Computed values

formula; symmetry; case; theory; computed smallest direct gap [eV]; lab value
ordered Ba₀.₅Ca₀.₅TiO₃; P4/mmm; lattice fixed to that of BaSrTi₂O₆; DFT-PBEsol; 2.014; -
AgLiCl2; R-3m; -; LDA (VWN)+SOC; 2.760; -
ZrSiO₄; F4̄3m; lattice fixed to that of TiSiO₄; DFT-HSE06; 6.555; -
ordered Al₀.₇₅In₀.₂₅As; P4̄3m; uniaxial strain ∥ [110]: +1%, transverse dimensions constant; HSE06@PBE; 1.780; -
NaScF₄; R3̄m; -; B3LYP; 8.905; -
Bi₃ScO₆; P3m1; -; DFT-PBEsol; 1.647; -
Pb₂GaSbO₆; P4/mmm; (100) biaxial strain, ε_∥ = +2%, ε_⊥ = 0; PBE0@PBE; 2.254; -
SiO₂; Fddd; biaxially strained by +1% in the (001) plane; DFT (LDA); 5.438; unstrained SiO2 (P42/mnm): optical gap 8.75 eV (single crystal, 290 K, optical absorption threshold)
ordered Si₀.₅Ge₀.₅C; P6̄m2; biaxially strained by -1.5% in the (101̄0) plane; DFT-HSE06; 2.153; -
ordered In₀.₇₅Ga₀.₂₅P₀.₂₅As₀.₇₅; R3m; uniaxial strain ∥ [112̄0]: +3%, transverse dimensions constant; LAK; 0.238; -
CrPb2O5; C2/m; -; DFT-PBEsol; 1.880; -
rhombohedral KNbO3; R3m; +2% biaxial strain in the (0001) plane; SCAN; 3.863; -